DFT results

* Cr₂WReTa₄ (Pmm2, No. 25): HSE06 hybrid DFT formation enthalpy 0.05 eV per atom
* Ag₂Mg₂AsP (P4/nmm, No. 129), (2+2) SL: PET-OMAD-S (machine-learned potential) bulk modulus 76 GPa
* AuZn2 (Fm-3m): HSE06 hybrid DFT computed bandgap 0.00 eV
* HgIn₄SeS₂ (P2/m, No. 10): DFT-LDA (remark: doubtful: it includes the strain energy of another functional's geometry) formation enthalpy -0.43 eV per atom
* CdNd (Pm3̄m, No. 221): r2SCAN meta-GGA (remark: doubtful: the cells may be in different spin or electronic states, so their differences needn't come from the stated change) electronic DOS in a window of about ±0.4 eV centered on the Fermi energy 2.761 states/eV per atom, spin polarisation of the electronic states near the Fermi level 76.33 %, maximum local spin moment 3.616 μ_B
* Cu₂SrBaSi₄ (Amm2, No. 38), (1+1) SL: HSE06 hybrid DFT computed bandgap 0.00 eV
* MnVNbZr (Pmma, No. 51), (2+2) SL: r2SCAN meta-GGA electronic DOS in a window of about ±0.4 eV centered on the Fermi energy 0.915 states/eV per atom
* Al₄PtRh₂ (R3̄m, No. 166): DFT (PBEsol) bulk modulus 174 GPa
* NbTaS (P2₁/m, No. 11), (2+2) SL: r2SCAN+D3(BJ) formation enthalpy -0.79 eV per atom
* AlB2-type LuB₂ (P6/mmm, No. 191): HSE06 hybrid DFT V/N 11.2 Å³ per atom; vs measured: volume = 11.26 Å³/atom (diffraction)
* KErO2 (R-3m): SevenNet-l3i5 (machine-learned potential) V/N 16.1 Å³ per atom; vs measured: volume = 15.78 Å³/atom (diffraction)
* Pt₃Ni₃Ti₄ (C2/m, No. 12), (2+2) SL: r2SCAN meta-GGA V/N 14.2 Å³ per atom
* ZnSiSbAs (Pc, No. 7), (2+2) SL: HSE06 hybrid DFT computed bandgap 1.34 eV
* Sn3Pb3SeSTe4 (Pm), 1 + 1 superlattice: BEEF-vdW computed bandgap 0.36 eV
* KNaTe (P4/nmm): DFT (PBEsol) (remark: doubtful: the k-mesh, or the interpolation on it, may be too coarse) reflectivity R(λ = 589 nm) 20.04 %, real part of the complex refractive index at 589 nm 2.615, extinction coefficient κ (λ = 589 nm) 0.119
* SnAu (P6/mmm), 1 + 1 superlattice: DFT (PBEsol) V/N 22.2 Å³ per atom; vs measured: SnAu (P63/mmc): volume = 22.35 Å³/atom (diffraction)
* GaAlCo₄Fe₂ (P4/nmm, No. 129), (2+2) SL: MACE-MPA-0 (machine-learned potential) arithmetic mean of the Voigt and Reuss shear moduli 97.32 GPa, Young's modulus (Voigt–Reuss–Hill average) 253.6 GPa, ν (Hill average) 0.303, longitudinal wave speed cL in a polycrystal 6.621 km/s, polycrystalline shear wave velocity 3.522 km/s, Debye temperature derived from elastic moduli 515.4 K
* In (R3̄m, No. 166): r2SCAN meta-GGA electronic DOS in a window of about ±0.4 eV centered on the Fermi energy 0.393 states/eV per atom
* MnCu (Pmmm), 1 + 1 superlattice: DFT (PBEsol) electronic DOS in a window of about ±0.4 eV centered on the Fermi energy 1.005 states/eV per atom, spin polarisation of the electronic states near the Fermi level -1.85 %, maximum local spin moment 2.570 μ_B
* Ga₂Ag₃Cu₃Ca₄ (R3̄m, No. 166), (1+1) SL: OFR2 (remark: doubtful: it includes the strain energy of another functional's geometry) formation enthalpy -0.24 eV per atom
* NiCuNb (Pma2, No. 28), (2+2) SL: DFT (PBEsol) average bond length from Ni to its 6 closest atoms 2.393 Å
* VZrTe₄ (P3̄m1, No. 164), (2+2) SL: r2SCAN+D3(BJ) electronic DOS in a window of about ±0.4 eV centered on the Fermi energy 0.560 states/eV per atom, spin polarisation of the electronic states near the Fermi level 54.49 %, maximum local spin moment 1.725 μ_B
* BaHOBr (P63mc): optPBE-vdW formation enthalpy -2.21 eV per atom
* RuVTa₂ (P4/mmm, No. 123): PET-OMat-S (machine-learned potential) bulk modulus 222 GPa